{"formula": "SnZnCu2S2Te2", "sg": "Fmm2, orthorhombic", "case": "P = 4 GPa", "xc": "mBJ", "remark": "doubtful: the gap is so narrow that the bands may be crossed or inverted", "calculated bandgap [eV]": 0.10}
{"formula": "CdZr2N", "sg": "Cmcm, orthorhombic", "xc": "PET-OMat-S (machine-learned potential)", "lowest zone-center optical phonon frequency (negative if imaginary) [cm^-1]": 59.46}
{"formula": "OsOBr2", "sg": "Immm", "xc": "SevenNet-0 (machine-learned potential)", "remark": "doubtful: it includes the strain energy of another functional's geometry", "E_f [eV per atom]": -0.67}
{"formula": "GaZn2Ti", "sg": "P4/mmm, tetragonal", "xc": "GGA-PBEsol", "intrinsic resistivity at 300 K [micro-ohm cm]": 10.3}
{"formula": "GaMgP", "sg": "P4/nmm, tetragonal", "xc": "LDA", "mean atomic volume [Å^3/atom]": 18.7}
{"formula": "HfGe2", "sg": "Cmcm", "case": "+1.5% biaxial strain in the (001) plane", "xc": "OFR2", "mean atomic volume [Å^3/atom]": 17.8, "experimental value": "unstrained HfGe2 (Cmcm): volume = 18.03 Å³/atom (diffraction)"}
{"formula": "NiCoLaAs2", "sg": "I-4m2, tetragonal", "case": "uniaxially strained by -3% along [001]", "xc": "optB86b-vdW", "total magnetic moment per atom [Bohr magnetons per atom]": 0.09}
{"formula": "cubic vacancy-ordered double perovskite Rb2TeI6", "xc": "AM05", "E_f [eV per atom]": -1.03}
{"formula": "AgZr6P2", "sg": "P-62m, hexagonal", "xc": "WC", "DOS near E_F (about ±0.2 eV) [states/eV per atom]": 0.899}
{"formula": "Cu2CdGeTe4", "sg": "I-42m", "case": "at 1 GPa", "xc": "GGA-PBEsol", "lowest zone-center optical phonon frequency (negative if imaginary) [cm^-1]": 38.91}
{"formula": "AlCa2O4", "sg": "I4/mmm, tetragonal", "xc": "r²SCAN+D3(BJ)", "DOS near E_F (about ±0.2 eV) [states/eV per atom]": 0.904}
{"formula": "Cu2CdSnSTe3", "sg": "Cm", "case": "at 0.5 GPa", "xc": "MACE-MPA-0 (machine-learned potential)", "remark": "without LO-TO splitting", "ω_max(Γ) [cm^-1]": 270}
{"formula": "RbK2InCl4", "sg": "P2/m", "case": "+1.5% biaxial strain in the (001) plane", "xc": "HSE", "calculated bandgap [eV]": 4.31}
{"formula": "In2Ag2MgSr", "sg": "P-3m1, trigonal", "case": "strained +4.5% in shear between [1-100] and [0001]", "xc": "r²SCAN", "DOS near E_F (about ±0.2 eV) [states/eV per atom]": 0.395, "strain energy per atom [meV/atom]": 2.644, "shear stress component [GPa]": 0.787}
{"formula": "BN", "sg": "F-43m", "case": "+3% shear strain between [110] and [001]", "xc": "CHGNet 0.3.0+D3(BJ) (machine-learned potential)", "lowest zone-center optical phonon frequency (negative if imaginary) [cm^-1]": 732.5}
{"formula": "SnCeO4", "sg": "P4/mmm, tetragonal", "xc": "HISS", "mean atomic volume [Å^3/atom]": 11.8}
{"formula": "ScSO", "sg": "Cmce", "xc": "GGA-PBEsol", "remark": "without LO-TO splitting", "ω_max(Γ) [cm^-1]": 603}
{"formula": "Cu2CaBaSi2", "sg": "P-3m1, trigonal", "xc": "HSE", "E_f [eV per atom]": -0.29}
{"formula": "CuNbTaHf", "sg": "F-43m, cubic", "xc": "rSCAN", "E_f [eV per atom]": 0.10}
{"formula": "NbW", "sg": "Fd-3m", "xc": "HSEsol", "remark": "doubtful: it includes the strain energy of another functional's geometry", "ΔE relative to Cmmm [meV/atom]": -19.70}
{"formula": "rock-salt AlP", "sg": "Fm-3m", "xc": "optB88-vdW", "mean atomic volume [Å^3/atom]": 16.4}
{"formula": "Ti3WAu2", "sg": "P4/mmm", "xc": "HISS", "DOS near E_F (about ±0.2 eV) [states/eV per atom]": 0.497, "spin polarization near the Fermi level [%]": -5.29}
{"formula": "Li2CrOF5", "sg": "Cm", "xc": "vdW-DF-cx", "total magnetic moment per atom [Bohr magnetons per atom]": 0.11}
{"formula": "Nb4Zr2C3", "sg": "P-3m1, trigonal", "xc": "HSE", "DOS near E_F (about ±0.2 eV) [states/eV per atom]": 0.610}
{"formula": "In3Nb5", "sg": "Cmmm, orthorhombic", "xc": "HSE", "lowest zone-center optical phonon frequency (negative if imaginary) [cm^-1]": 110.3}
{"formula": "Sn3S5Te", "sg": "P3m1, trigonal", "xc": "rev-vdW-DF2", "DOS near E_F (about ±0.2 eV) [states/eV per atom]": 0.183}
{"formula": "Cd4Ca4SiGe3", "sg": "I4mm, tetragonal", "xc": "GGA-PBEsol", "E_f [eV per atom]": -0.45}
{"formula": "Al3ZnFeMn", "sg": "I4/mmm, tetragonal", "xc": "PBEsol+SOC", "DOS near E_F (about ±0.4 eV) [states/eV per atom]": 0.744, "maximum local spin moment [μ_B]": 1.283, "highest atom-resolved orbital moment m_L in absolute value [μ_B]": 0.030}
{"formula": "RuMo2Ti", "sg": "I4/mmm, tetragonal", "xc": "r²SCAN", "intrinsic resistivity at 300 K [micro-ohm cm]": 19.8}
{"formula": "Cu2BaGeS4", "sg": "P3_121, trigonal", "case": "(0001) plane strained biaxially by +1.6%", "xc": "GGA-PBEsol", "lowest zone-center optical phonon frequency (negative if imaginary) [cm^-1]": 46.29}
{"formula": "YAuSe2", "sg": "R-3m", "xc": "r²SCAN", "E_f [eV per atom]": -1.33}
{"formula": "Sr2Zn3CdO6", "sg": "C2", "xc": "HSE", "volumetric mass density [g/cm3]": 6.147, "mean distance to the closest neighbouring atom [Å]": 2.113, "lattice constant a [Å]": 5.485, "lattice parameter b [Å]": 10.74, "lattice parameter c [Å]": 5.503, "lattice angle β of the conventional cell [°]": 104.9}